Simulation summary

According to HSE, Nb3TaCs4N8 (P-4) has a theoretical minimum direct band gap of 2.714 eV and a median of the energy distribution of optical transitions of 5.814 eV.
According to LDA, SnBa3S4 (Pmm2) has a theoretical minimum direct band gap of 1.010 eV.
At the r2SCAN50 level, Sn4S2SeTe (R3m) (remark: doubtful) shows a theoretical minimum direct band gap of 1.557 eV.
At the MN15 level, HgN2 (C2/m) shows a theoretical minimum direct band gap of 2.579 eV.
At the HSE level, magnesium cyanamide (P63/mmc) shows a theoretical minimum direct band gap of 5.365 eV.
At the MN15-L level, α-lead monoxide (uniaxial strain ε = -1% along [110]) shows a theoretical minimum direct band gap of 2.759 eV. When unstrained PbO (P4/nmm) is measured, the smallest direct gap is 2.84 eV (300 K, optical absorption).
At the HSE06+D3(BJ) level, BiAs7S12 (Pm) shows a theoretical minimum direct band gap of 1.662 eV and a harmonic average of the effective mass of holes over crystal directions of 0.952 m₀.
According to WC, HgCaPH (P63mc) has a theoretical minimum direct band gap of 0.912 eV.
At the GGA-PBEsol level, BaGeAs2O8 (C2/m) (+1.6% (001) biaxial strain, out-of-plane dimension fixed) shows a theoretical minimum direct band gap of 2.840 eV.
According to DD-PBE0, Li2RbCsBr4 (Imm2) (shear strain of +3.6% between the [100] and [010] directions) has a theoretical minimum direct band gap of 6.935 eV.
According to PBEsol0, AlGaSe2 (Cm) (on the lattice of AlGaTe2) has a theoretical minimum direct band gap of 1.706 eV.
At the HSE06+D3 level, COTe (R3m) shows a theoretical minimum direct band gap of 4.149 eV, a VRH shear modulus G of 2.61 GPa, an isotropic Young's modulus in the Voigt–Reuss–Hill (VRH) scheme of 6.42 GPa, an elastic stiffness coefficient c11 of 5.88 GPa, an elastic stiffness coefficient c12 of 1.85 GPa and an elastic stiffness coefficient c13 of 0.74 GPa.
At the LAK level, X2-Y2SiO5 (C2/c) (+2% biaxial strain in the (001) plane) shows a theoretical minimum direct band gap of 5.278 eV. When unstrained Y2SiO5 (C2/c) is measured, the optical gap is 6.69 eV (8 K).
According to GGA-PBEsol, Mg2ZnP2 (Ibam) (remark: doubtful: the gap is so narrow that the bands may be crossed or inverted) has a theoretical minimum direct band gap of 0.086 eV.
At the HSE06+D3 level, C28H30O2S2 (P-1) (under 2 GPa pressure) shows a theoretical minimum direct band gap of 1.440 eV and a harmonic average of the effective mass of holes over crystal directions of 1.751 m₀.
At the HSE12 level, Al2Ga3InAs2Sb4 (P1) (+2% strain along the [010] axis, no transverse cell relaxation) shows a theoretical minimum direct band gap of 1.047 eV.